DFT results

DD-RSH-CAM gives SnH2F2 (space group C2/c) (at 4 GPa) a calculated minimum direct band gap of 8.112 eV.
B1WC gives NaNbS2 (space group P-6m2) (-3% biaxial strain in the (0001) plane) a calculated minimum direct band gap of 2.298 eV.
DFT-HSE06 gives KPH (space group P1) (+3% uniaxial strain along [100]) a calculated minimum direct band gap of 2.953 eV and a hole effective mass mh* harmonically averaged over directions of 2.114 m_e.
MN15 gives La3NbO7 (space group Cmcm) a calculated minimum direct band gap of 6.415 eV.
DFT-r2SCAN gives Ga3AlAs3Sb (space group R3m) (-2.4% biaxial strain in the (0001) plane) a calculated minimum direct band gap of 0.332 eV.
optB88-vdW predicts that KLiSn4Br10 (space group I422) has a calculated minimum direct band gap of 2.330 eV.
DFT-r2SCAN predicts that Hf2FePtSb2 (space group I-42d) (-2.4% biaxial strain in the (001) plane) has a calculated minimum direct band gap of 1.596 eV.
AK13 predicts that r-boron nitride (+1.5% shear strain between [1-100] and [11-20]) has a calculated minimum direct band gap of 5.485 eV. When BN (hexagonal (layered), P63/mmc) is measured, the smallest direct gap is 6.42 eV (film, 300 K, photocurrent excitation spectroscopy).
DFT-r2SCAN predicts that AgZnInTe3 (space group Cm) has a calculated minimum direct band gap of 0.530 eV.
DFT-r2SCAN gives β-silver gallate (-1% biaxial strain in the (100) plane) a calculated minimum direct band gap of 0.744 eV. In experiments on unstrained AgGaO2 (β, cristobalite structure, Pna21), the band gap is 2.18 eV.
DFT-HSE06 gives B20 RuGe (space group P213) (remark: doubtful) a calculated minimum direct band gap of 0.671 eV. In experiments on it, the band gap is 0.15 eV (B20 cubic, ceramic, electrical resistivity).
DFT-HSE06 gives Cu2MgSiSSe3 (space group Cm) (on the lattice of Cu2MnSiSSe3) a calculated minimum direct band gap of 2.293 eV and a median ħω of optical transitions of 6.594 eV.
rev-vdW-DF2 predicts that Na2PdBr6 (space group R-3) has a calculated minimum direct band gap of 1.132 eV.
DFT-HSE06 gives RaSb2O6 (space group P-31m) (+1.5% biaxial strain in the (0001) plane) a calculated minimum direct band gap of 4.354 eV, a strain energy per atom of 5.929 meV per atom and an average in-plane normal stress (+ tensile, − compressive) of 3.954 GPa.
HSE06@PBE gives RbTe (space group Pbam) (+2.4% uniaxial strain along [100]) a calculated minimum direct band gap of 1.701 eV.
DFT (LDA) gives B1 yttrium(III) nitride (remark: doubtful: the gap is so narrow that the bands may be crossed or inverted) a calculated minimum direct band gap of 0.470 eV. Experiment gives it a smallest direct gap of 1.45 eV (powder, optical absorption edge).
DFT-HSE06 gives indium(III) tungstate (In2W3O12) (space group Pbcn) (-1.5% biaxial strain in the (001) plane) a calculated minimum direct band gap of 6.296 eV, a strain energy per atom of 1.829 meV per atom and an average in-plane normal stress (+ tensile, − compressive) of -1.039 GPa.
DFT-HSE06 predicts that Li2HgSiSe3Te (space group Cm) has a calculated minimum direct band gap of 1.968 eV.
optB86b-vdW gives C16H12N8Te2 (space group P-1) a calculated minimum direct band gap of 1.839 eV.
DFT-HSE06 gives SiSb4Te7 (space group P-3m1) (+2.4% biaxial strain in the (0001) plane) a calculated minimum direct band gap of 0.397 eV.
HSE12 gives ordered Mg0.25Cd0.75S (space group P-4m2) a calculated minimum direct band gap of 2.891 eV.
CAM-B3LYP gives double perovskite Sr2CoNbO6 (space group Fm-3m) a calculated minimum direct band gap of 6.866 eV.
GW (G0W0 from r²SCAN) predicts that Na2CdGeSe3Te (space group Cm) (on the lattice of Ag2CdGeSe3Te) has a calculated minimum direct band gap of 2.311 eV.
r²SCAN+D3(BJ) gives C10H12N2O8Te2 (space group P-1) a calculated minimum direct band gap of 2.898 eV.